Calculated properties

At the OFR2 level, Co3Ni2RuSi4 [Pmm2] (remark: doubtful: it includes the strain energy of another functional's geometry) shows an energy relative to the P2/m order of -14.02 meV/atom.
According to r2SCAN+D4, C16H4Br4N4 [P-1] ((100) biaxial strain, ε = +3.6%) has a volume of 14.1 Å³/atom.
At the PET-OMAD-S (machine-learned potential) level, AlAs10GaIn8 [Cm] (-1% uniaxial deformation along [010]) shows a volume of 27.0 Å³/atom.
At the GGA-PBEsol level, Al2Fe3Ga [P4/mmm] shows an elastic Debye temperature of 565.3 K.
According to MACE-MPA-0 (machine-learned potential), LaO2ScSe [Cmcm] has an energy of formation of -3.10 eV/atom.
According to r²SCAN, RuSi4Zr4 [C2/m] has a shortest distance from Ru to its first shell of neighbours of 2.388 Å and a longest distance from Ru to its first shell of neighbours of 2.388 Å.
At the GGA-PBEsol level, GdCuGe [P63/mmc] shows a volume of 18.9 Å³/atom.
According to GGA-PBEsol, Ba2CaSb2 [P-3m1] has a shear modulus (Hill average) of 10.18 GPa, a Young's modulus (Hill average) of 27.32 GPa, an elastic constant C11 of 43.81 GPa, an elastic constant C12 of 28.28 GPa and an elastic constant C13 of 16.60 GPa.
Experiment gives PbTe (Fm-3m) a volume of 33.73 Å³/atom (diffraction). At the GGA-PBEsol level, PbTe [P63/mmc] shows a volume of 41.5 Å³/atom.
At the HSE level, CdMg4S6Sn [P2/m] (lattice parameters set to Mg4CdZnS6 values) shows a theoretical smallest direct gap of 2.639 eV and a hole mass (harmonic mean over directions) of 0.515 m_e.
According to GGA-PBEsol, FPoTl3 [Pm-3m] (remark: without LO-TO splitting) has a top optical phonon of 140 cm-1.
At the PBEsol+D3(BJ) level, BiS2Sb3Se2Te2 [Pm] (-3.6% strain along the [100] axis, no transverse cell relaxation) shows a theoretical smallest direct gap of 0.232 eV.